Task: estimate the r2SCAN meta-GGA result for Tl3TaS4 (I-43m, no. 217).
Answer: calculated energy band gap 2.9 eV
Experimentally, it has an optical gap of 2.6 eV (optical transmittance edge).

Task: estimate the B3LYP result for La7Ag8GaO16 (R-3m, no. 166) (no spin).
Answer: calculated energy band gap 3.4 eV

Task: estimate the HSE06 hybrid DFT result for HfZr3O8 (P1).
Answer: calculated energy band gap 5.3 eV

Q: What does GW (G0W0@r2SCAN) give for CsTbMgTe3 (Cmcm, no. 63) (start: r²SCAN) (remark: 4f levels left out)?
A: The calculated energy band gap is 3.2 eV.

Task: estimate the r2SCAN meta-GGA result for TlPO3 (P-421c, no. 114).
Answer: calculated energy band gap 3.9 eV

Task: estimate the HSE06 hybrid DFT result for MgGa2Se4 (R-3m, no. 166).
Answer: calculated energy band gap 1.1 eV
Experimentally, it has a band gap of 2.2 eV (290 K, optical absorption).

Q: What does r2SCAN meta-GGA give for Ti2GeN (P63/mmc, no. 194)?
A: The calculated energy band gap is 0.0 eV.

Q: What does HSE06 hybrid DFT give for PtW7Se16 (P1)?
A: The calculated energy band gap is 0.7 eV.

Q: What does HSE06 hybrid DFT give for olivine-type Mg2GeS4?
A: The calculated energy band gap is 3.5 eV.

Task: estimate the GW (G0W0@r2SCAN) result for orthorhombic Sb2Se3 (Pnma, no. 62) (start: r²SCAN).
Answer: calculated energy band gap 1.5 eV
Measurements on Sb2Se3 (Pnma) find a band gap of 1.2 eV (orthorhombic, 0 K, approximate).

Task: estimate the HSE06 hybrid DFT result for CaSc2Te4 (P2/m).
Answer: calculated energy band gap 0.9 eV

Q: What does HSE06 hybrid DFT give for double perovskite NaLaMgWO6 (C2/m, no. 12)?
A: The calculated energy band gap is 4.6 eV.